DFT results

Calculations on the (111) surface plane of L12 Co3Nb (8.3 Å film) with PBEsol yield a work function Φ of 4.97 eV.
With r²SCAN, we obtain for the (001) surface of orthorhombic NiGe (Pnma) (11.5 Å film) a work function Φ of 4.51 eV.
With PBE, we obtain for a (001) surface slab of lanthanum carbide (LaC2) (about 13 Å thick, with Si for the outermost C) a work function Φ of 4.98 eV.
Calculations on the (010) surface plane of molybdenum diphosphide (MoP2) (Cmc21, no. 36) (22.5 Å film) with PBE yield a work function Φ of 4.80 eV.
With PBE, we obtain for the (010) surface of CoTe2 (Pnnm) (15.5 Å film) a work function Φ of 4.66 eV.
Calculations on the (110) surface plane of CuPt2Zn (Fm-3m, no. 225) (6.4 Å film) with PBEsol yield a work function Φ of 5.23 eV.
With AM05, we obtain for a (110) surface slab of LiPd2Sn (about 9 Å thick, with Ga for the outermost Sn) a work function Φ of 3.88 eV.
Calculations on the (010) surface of W3Mo (Cmmm) (8.9 Å film) with PBEsol yield a work function Φ of 4.84 eV.
Calculations on the (11-20) surface of ZrTiGe2 (P-6m2) (7.9 Å film) with PBE yield a work function Φ of 4.13 eV.
Experimentally, the (110) surface of LaB6 (Pm-3m) has a work function of 2.65 eV (single crystal, (110) face, 300 K, field-emission retarding potential). With PBE, we obtain for the (110) surface plane of lanthanum hexaboride (LaB6) (Pm-3m, no. 221) (8.8 Å film) a work function Φ of 4.98 eV.
Calculations on a (100) surface slab of Ga3Ta (about 10 Å thick) with optB86b-vdW yield a work function Φ of 4.61 eV.
With PBE, we obtain for the (110) surface plane of B1 indium(III) nitride (11.7 Å film) a work function Φ of 4.46 eV.
With rev-vdW-DF2, we obtain for the (010) surface of FeB-type HfSi (Pnma) (9.4 Å film) a work function Φ of 3.78 eV.
With r²SCAN, we obtain for the (100) surface of PdNiGeSi (Pmn21) (8.4 Å film) a work function Φ of 4.67 eV.
With PBEsol, we obtain for the (0001) surface plane of CoNi2 (P-3m1, no. 164) (6.0 Å film) a work function Φ of 4.96 eV.
With PBE, we obtain for the (11-20) surface plane of HfN2W (P-6m2, no. 187) (4.4 Å film) a work function Φ of 4.02 eV.
With r²SCAN, we obtain for the (100) surface of ZrLiSiAs (P4/nmm) (7.3 Å film) a work function Φ of 3.96 eV.
With PBE, we obtain for the (010) surface of Hf2ZrTiO8 (Cmm2) (3.4 Å film) a work function Φ of 5.67 eV.
With LDA, we obtain for the (110) surface plane of α-elemental tin (18.8 Å film, hydrogen-capped) (remark: doubtful) a work function Φ of 4.67 eV.
Calculations on a (001) surface slab of AgMg2 (about 10 Å thick, with Cd for the outermost Mg) with optB88-vdW yield a work function Φ of 4.12 eV.
Calculations on the (100) surface plane of niobium monophosphide (NbP) (I41md, no. 109) (10.0 Å film) with WC yield a work function Φ of 4.60 eV.
With PBEsol, we obtain for a two-dimensional (2D) nanosheet of Br4Fe3I4Ni (remark: doubtful) a work function Φ of 4.87 eV.
Calculations on the (100) surface of RhCuF8 (Imm2) (6.2 Å film) with PBEsol yield a work function Φ of 8.39 eV.
Calculations on Br substituting for S (4-fold site) in a sheet of CaBiS2F (12.5% Br) with PBE (remark: doubtful) yield a work function Φ of 5.23 eV.
With PBEsol, we obtain for the (001) surface of Pt2Ge3 (Pnma) (9.3 Å film) a work function Φ of 4.69 eV.
Calculations on a sheet of VSn2S6 (C2/m) (2 layers) with LDA yield a work function Φ of 6.12 eV.
With PBE, we obtain for the (111) surface plane of δ-titanium dihydride (Fm-3m, no. 225) (10.2 Å film) a work function Φ of 4.16 eV.
With LDA, we obtain for a two-dimensional (2D) nanosheet of ordered CuS0.5Te0.5 (P4mm, no. 99) (2 layers) (remark: doubtful) a work function Φ of 6.26 eV.
With r²SCAN, we obtain for the (010) surface plane of B4LuRu (Pbam, no. 55) (11.4 Å film) a work function Φ of 4.53 eV.
Calculations on the (0001) surface of ScAu3 (P63/mmc) (9.6 Å film) with LDA yield a work function Φ of 4.75 eV.
With PBEsol, we obtain for the (100) surface plane of NbO4Ti (Cmmm, no. 65) (6.6 Å film) a work function Φ of 4.58 eV.
With PBE, we obtain for the (10-10) surface of NiAuSn2 (P-3m1) (10.9 Å film) a work function Φ of 4.32 eV.